Simulation summary

Q: What does PBE give for GaTiO$_{3}$ (R$\bar{3}$, rhombohedral)?
A: The theoretical band gap is 0.00 eV.

Task: estimate the PBE result for ordered Zr$_{0.2}$Ti$_{0.8}$N (Immm, orthorhombic).
Answer: theoretical band gap 0.00 eV

Q: What does rev-vdW-DF2 give for ordered Cd$_{0.5}$Zn$_{0.5}$S$_{0.5}$Se$_{0.5}$ (P$\bar{6}$m2, hexagonal)?
A: The theoretical band gap is 1.04 eV.
Experiment gives Cd0.5Zn0.5S0.5Se0.5 (wurtzite, P63mc) a band gap of 2.45 eV (film, 300 K, optical transmission).

Q: What does HSE06 give for CsH2PO4 (P21/m)?
A: The theoretical band gap is 7.08 eV.

Task: estimate the HSE06@PBE result for Sr$_{2}$ZrSnO$_{6}$ (I4/m, tetragonal) (-2.4% equibiaxial strain in (100), other strain components zero).
Answer: theoretical band gap 6.50 eV

Q: What does PBEsol give for ZnMnTe2 (Pmmm) (+1.5% biaxial strain in the (010) plane)?
A: The theoretical band gap is 0.00 eV.
Measurements on unstrained ZnMnTe2 (alloy, F-43m) find an optical gap of 2.0 eV (UV-vis-NIR absorption edge).

Q: What does PBE give for Sr2NbWO6 (P4/m) (at 8 GPa)?
A: The theoretical band gap is 0.00 eV.

Task: estimate the PBEsol result for HfO2 (Pca21) (-2.4% uniaxial strain along [010], other dimensions held).
Answer: theoretical band gap 4.48 eV
Experiment gives unstrained HfO2 (phase not stated) a band gap of 5.68 eV.

Q: What does MS2 give for NbWO$_{4}$ (I$\bar{4}$m2, tetragonal) (+2.4% equibiaxial strain in (001))?
A: The theoretical band gap is 0.00 eV.

Q: What does GW (G0W0 from PBE) give for Al3P2As (P3m1) (+1.5% uniaxial strain along [0001], other dimensions held)?
A: The theoretical band gap is 1.91 eV.

Q: What does PBEsol give for monoclinic Ga$_{2}$Se$_{3}$ (-2.25% equibiaxial strain in (001), other strain components zero)?
A: The theoretical band gap is 1.10 eV.
As measured, unstrained Ga2Se3 (β, Cc) has a band gap of 1.98 eV (300 K, electrical).

Q: What does PBEsol give for 10H-ZnS (P6$_{3}$mc, hexagonal) ([11$\bar{2}$0] axis strained uniaxially by -0.5%)?
A: The theoretical band gap is 2.09 eV.
Experimentally, unstrained ZnS (β, zincblende, F-43m) has a band gap of 3.84 eV.

Q: What does optB88-vdW give for cubic BaPbO3 (Pm-3m)?
A: The theoretical band gap is 0.00 eV.

Task: estimate the optB88-vdW result for Pt$_{5}$HgP (P4/mmm, tetragonal) (+3.6% equibiaxial strain in (001)).
Answer: theoretical band gap 0.00 eV

Task: estimate the GW (G0W0 from PBE) result for ScGa2AlO6 (R3).
Answer: theoretical band gap 6.12 eV

Q: What does r²SCAN give for Pd$_{3}$Ge$_{2}$ (P$\bar{6}$m2, hexagonal) (cell parameters taken from Ni$_{3}$Ge$_{2}$)?
A: The theoretical band gap is 0.00 eV.